crystal	symmetry	system	method	remark	result	expt.
BaSe	Fm-3m	on the lattice of SrSe	LDA	-	mean high-frequency relative permittivity 6.612; polarization-averaged long-wavelength refractive index 2.571; birefringence (ne − no) 0.000	unstrained BaSe (B1, Fm-3m): refractive index 2.268 (at 589 nm); unstrained BaSe (rock-salt, Fm-3m): electronic permittivity 4.97
wurtzite tin carbide	P63mc, no. 186	under biaxial strain of -0.75% in the (0001) plane	PBE	doubtful	mean high-frequency relative permittivity 10.09	-
InGa3Al2P6	P-4m2	-3% biaxial strain in the (110) plane, other dimensions held	PBEsol	doubtful	mean high-frequency relative permittivity 9.748; polarization-averaged long-wavelength refractive index 3.122	-
cubic zinc sulfide	-	at 1.5 GPa	PBEsol	-	mean high-frequency relative permittivity 6.057; polarization-averaged long-wavelength refractive index 2.461; birefringence (ne − no) 0.000	ZnS (F-43m) at ambient pressure: refractive index 2.364 (at 600 nm, minimum deviation in a prism); ZnS (cubic, F-43m) at ambient pressure: electronic permittivity 5.13; ZnS (wurtzite, P63mc) at ambient pressure: size of the birefringence 0.004 (single crystal, at 1400 nm)
magnesium oxide (MgO)	-	-	PBEsol	-	mean high-frequency relative permittivity 3.272; polarization-averaged long-wavelength refractive index 1.809; birefringence (ne − no) 0.000	electronic permittivity 3 (from n squared), refractive index 1.736 (mean index)
TlSr2AsI2	P-6m2, no. 187	-	PBE	doubtful	mean high-frequency relative permittivity 7.340	-
YSc2InN4	I-4m2	+2% biaxial strain in the (001) plane, other dimensions held	PBE	doubtful	mean high-frequency relative permittivity 10.69; polarization-averaged long-wavelength refractive index 3.269	-
Ca3SiS	P3m1, no. 156	-	PBEsol	doubtful	mean high-frequency relative permittivity 9.904; polarization-averaged long-wavelength refractive index 3.147	-
CdZnSSe	P3m1	+2% biaxial strain in the (0001) plane	PBE	doubtful	mean high-frequency relative permittivity 6.823	-
PbCu2GeS4	I-4, no. 82	-	PBEsol	doubtful	mean high-frequency relative permittivity 11.10; polarization-averaged long-wavelength refractive index 3.331	-
alpha-CsCl	Pm-3m	-	LDA	-	mean high-frequency relative permittivity 3.170; polarization-averaged long-wavelength refractive index 1.780; birefringence (ne − no) 0.000	electronic permittivity 2.62 (optical frequencies), refractive index 1.6418 (cubic, at 589 nm, 298 K)
defect chalcopyrite cadmium indium telluride	I-4, no. 82	-	PBE	doubtful	mean high-frequency relative permittivity 9.772; polarization-averaged long-wavelength refractive index 3.126	-